First-principles data

| Crystal | Symmetry | Case | Theory | Remark | Result | observed |
|---|---|---|---|---|---|---|
| delafossite ScCuO₂ | #166 | under 1.5 GPa | PBEsol | - | volume 12.5 Å³ per atom | ScCuO2 (R-3m) at ambient pressure: volume 12.75 Å³/atom (diffraction) |
| cubic Zr-Co-Ni-Ga compound Zr₆Co₈Ni₈Ga₇ | #225 | - | PBE | - | largest spin moment on one atom 0.000 μB | - |
| In4Ga3Sb7 | R3m | R3m order with 14% unlike pairs | PBEsol | - | energy relative to the R3m order with 29% unlike pairs -0.651 meV/atom | - |
| tetragonal Ta-Mo compound TaMo₂ | #139 | - | WC | - | density of states within about 0.2 eV of the Fermi level 0.422 states/eV per atom; mean Fermi velocity 7.956 10⁵ m/s | - |
| zirconium titanium selenide (ZrTiSe₄) | - | ultrathin sheet, in-plane strain: +1.6%, biaxial | LDA | doubtful | work function 5.57 eV | - |
| orthorhombic yttrium zirconium oxide (Y₂ZrO₅) | #62 | under uniaxial strain of +3% in the [001] direction | PBEsol | doubtful | hole mass (harmonic mean over directions) 3.930 m_e | - |
| hexagonal Y-Pt-In compound YPtIn | #189 | - | LAK | - | density of states within about 0.2 eV of the Fermi level 0.637 states/eV per atom | - |
| ZB gallium(III) arsenide | - | biaxial ε_∥ = +2%, (001) plane | LDA | - | volume 22.7 Å³ per atom | unstrained GaAs (F-43m): volume 22.59 Å³/atom (diffraction) |